DFT results

We ran PBE on titanium(III) oxide in R3̄m, #166 (remark: without LO-TO splitting) and found that its highest zone-center phonon frequency is 871 cm-1. In experiments on Ti2O3 (R-3c), the highest zone-centre phonon is 567 cm⁻¹ (298 K, Eg mode, Raman). When YAlN₂ in R3̄m, #166 is calculated with PET-MAD-S 1.6+D3(BJ) (machine-learned potential) (remark: without LO-TO splitting), the highest zone-center phonon frequency is 681 cm-1. We ran MACE-MPA-0 (machine-learned potential) on Zn₂SnGeO₆ in R3, #146 (remark: without LO-TO splitting) and found that its highest zone-center phonon frequency is 665 cm-1. When Ti₂CuAl in P4/mmm, #123 is calculated with PET-OMAD-S (machine-learned potential) (remark: without LO-TO splitting), the highest zone-center phonon frequency is 306 cm-1. When CdZnO2 in R3m is calculated with LDA (remark: without LO-TO splitting), the highest zone-center phonon frequency is 583 cm-1. We ran PBE on Sc₅In₃N₈ in Pmm2, #25 (remark: without LO-TO splitting) and found that its highest zone-center phonon frequency is 585 cm-1. We ran PBE on LuAlO3 in R-3c (remark: without LO-TO splitting) and found that its highest zone-center phonon frequency is 736 cm-1. When B1 hafnium nitride (on the lattice of ScN) is calculated with PET-MAD-S 1.6 (machine-learned potential) (remark: without LO-TO splitting), the highest zone-center phonon frequency is 522 cm-1. When CdS₂ in Pa3̄, #205 (on the lattice of ZnS2) is calculated with PBEsol (remark: without LO-TO splitting), the highest zone-center phonon frequency is 551 cm-1. We ran EAM (force field) on NiCu₄ in R3̄m, #166 (remark: without LO-TO splitting) and found that its highest zone-center phonon frequency is 280 cm-1. We ran GFN1-xTB (tight binding) on PtS in P42/mmc (+1.5% biaxial strain in the (001) plane, other dimensions held) (remark: doubtful: it relaxed to a cell whose proportions differ from the given one's by over 8%; without LO-TO splitting) and found that its highest zone-center phonon frequency is 357 cm-1. We ran PET-OMAD-S (machine-learned potential) on Hf₄ZrN₅ in R3̄m, #166 (remark: without LO-TO splitting) and found that its highest zone-center phonon frequency is 568 cm-1. We ran PET-MAD-S 1.6 (machine-learned potential) on Li₂RuAl in F4̄3m, #216 (remark: without LO-TO splitting) and found that its highest zone-center phonon frequency is 445 cm-1. We ran PBEsol on Si₂CGe in P3m1, #156 (remark: without LO-TO splitting) and found that its highest zone-center phonon frequency is 706 cm-1. When CdHgSe2 in P3m1 (+2.4% uniaxial strain along [1-100]) is calculated with PBE (remark: without LO-TO splitting), the highest zone-center phonon frequency is 168 cm-1. When Mg₅ZnSe₆ in Cmmm, #65 is calculated with PBEsol (remark: without LO-TO splitting), the highest zone-center phonon frequency is 228 cm-1. We ran PET-OMat-S (machine-learned potential) on TaWMo₂P₄ in Amm2, #38 (remark: without LO-TO splitting) and found that its highest zone-center phonon frequency is 430 cm-1. We ran r2SCAN on a freestanding sheet of AlBN₂ (remark: without LO-TO splitting) and found that its highest zone-center phonon frequency is 1288 cm-1. When Nb₂CP in P6₃/mmc, #194 is calculated with r2SCAN (remark: without LO-TO splitting), the highest zone-center phonon frequency is 602 cm-1. When MgScLuO4 in I4mm is calculated with PBEsol (remark: without LO-TO splitting), the highest zone-center phonon frequency is 901 cm-1. We ran PBE on RhCoAl₂ in P4/mmm, #123 (remark: without LO-TO splitting) and found that its highest zone-center phonon frequency is 410 cm-1. We ran PBEsol on SiGe in R3̄m, #166 (-1% biaxial strain in the (0001) plane) (remark: without LO-TO splitting) and found that its highest zone-center phonon frequency is 471 cm-1. As measured, Si0.5Ge0.5 (diamond-type random alloy, Fd-3m) has a highest zone-centre phonon of 490 cm⁻¹ (film, 300 K, Raman scattering). When In₂SeS in P3̄m1, #164 is calculated with PBE+D3(BJ) (remark: without LO-TO splitting), the highest zone-center phonon frequency is 274 cm-1. We ran PBE on AgBiO₂ in R3̄m, #166 (remark: without LO-TO splitting) and found that its highest zone-center phonon frequency is 358 cm-1. When a freestanding sheet of WMoS₄ (+3% uniaxial strain in its plane, at right angles to a shortest lattice vector) is calculated with PBEsol (remark: without LO-TO splitting), the highest zone-center phonon frequency is 454 cm-1. We ran MACE-MPA-0 (machine-learned potential) on Mg₂PCl in R3m, #160 (remark: without LO-TO splitting) and found that its highest zone-center phonon frequency is 376 cm-1. We ran PBE on fluorite-type Al₂Cu (remark: without LO-TO splitting) and found that its highest zone-center phonon frequency is 271 cm-1. We ran PBEsol on SnSi₃ in P4̄m2, #115 (remark: without LO-TO splitting) and found that its highest zone-center phonon frequency is 454 cm-1. We ran GFN1-xTB (tight binding) on boron arsenide in P6₃/mmc, #194 (remark: without LO-TO splitting) and found that its highest zone-center phonon frequency is 864 cm-1. As measured, BAs (zinc blende, F-43m) has a highest zone-centre phonon of 698 cm⁻¹ (single crystal, 294 K, Raman spectroscopy). When lithium thioindate in Pna2₁, #33 (+2.25% shear strain between [100] and [010]) is calculated with PBE (remark: without LO-TO splitting), the highest zone-center phonon frequency is 361 cm-1. As measured, unstrained LiInS2 (Pna21) has a highest zone-centre phonon of 400.4 cm⁻¹ (single crystal, polarized infrared reflectivity fit). We ran MACE-MPA-0 (machine-learned potential) on Ta3Nb2C5 in C2/m (remark: without LO-TO splitting) and found that its highest zone-center phonon frequency is 653 cm-1. We ran LDA on yttrium niobate in P4̄m2, #115 (remark: without LO-TO splitting) and found that its highest zone-center phonon frequency is 667 cm-1. Experimentally, YNbO4 (M fergusonite (monoclinic), C2/c) has a highest zone-centre phonon of 832 cm⁻¹ (Raman-active modes only, Raman spectroscopy).